YbRh6As4 (P-6m2): calculated and measured properties

Volume: calculated: DFT (r2SCAN) 15.49 Å³/atom | lab: 15.35 Å³/atom (diffraction)